Calculated properties

As measured, BN (P-6m2) has an optical gap of 6.04 eV (deep-UV cryogenic micro-photoluminescence of the exciton). Calculations on BN [P-6m2] with rev-vdW-DF2 yield a calculated band-gap energy of 4.33 eV.
When MgTa2O6 (P42/mnm) is measured, the optical gap is 4.28 eV (at an unstated temperature, from the absorption edge in transmission, on a single crystal). Calculations on the (001) surface of MgTa2O6 [P42/mnm] (9.3 Å film) with HSE06@PBE yield a calculated band-gap energy of 4.61 eV.
Calculations on Pt substituting for Cu in LiBeIrCu [F-43m] (1 in 8) with RPBE yield a N(E) within ~0.4 eV of E_F of 0.294 states/eV per atom.
Calculations on In replacing Si (InSi) (site 3 of 3) in orthorhombic barium disilicide (BaSi2) [No. 62] (1 of 16 replaced) with PBEsol (remark: doubtful) yield a total spin moment m_s of the cell of 0.219 μB and a largest local magnetic moment (spin contribution) of 0.030 μB.
Calculations on a neutral S-on-Sn antisite defect (SSn) in orthorhombic Sr2SnS4 [No. 40] (28-atom supercell) with r²SCAN+rVV10 yield a calculated largest spacing between adjacent energy levels near the Fermi level of 1.474 eV and a calculated energy of the lowest unoccupied state relative to the highest occupied state of 1.474 eV.
With r2SCAN, we obtain for C substituting for N (site 3 of 4) in AlInN2 [Cm] (1 in 16) a lattice parameter along the a axis of 12.22 angstrom, a lattice parameter b of 3.288 angstrom, a lattice constant c of 5.808 angstrom, an average nearest-neighbor distance at the 4-coordinate dopant site of 2.081 angstrom and a ΔV_atom/V_atom of 0.805 %.
In experiments on Ta (Im-3m), a = 3.3 Å (bcc, 298 K). Calculations on cubic tantalum (Ta) [No. 229] with r2SCAN yield a lattice parameter along the a axis of 3.309 angstrom.
Calculations on Sn substituting for In (site 2 of 2) in In2GaAl2As5 [Cm] (1 in 6) with PBEsol yield a calculated energy of the lowest unoccupied state relative to the highest occupied state of 0.000 eV.
With r²SCAN+D3(BJ), we obtain for a two-dimensional crystal of rhombohedral ordered InSe0.5S0.5 [No. 160] (4-layer) a cleaving energy of 0.27 J/m^2.
Calculations on the (010) surface plane of orthorhombic GaAl2As3 [No. 44] (film thickness 12.1 Å) with r2SCAN yield an ionisation energy of 5.45 eV.
With PBEsol, we obtain for the (0001) surface of SnGe [R-3m] (21.2 Å film, hydrogen-capped) an E_vac − E_F of 4.44 eV.
With LDA, we obtain for orthorhombic ordered Ge0.5Si0.5O2 [No. 31] (remark: doubtful: it includes the strain energy of another functional's geometry) an E_f of -2.60 eV per atom.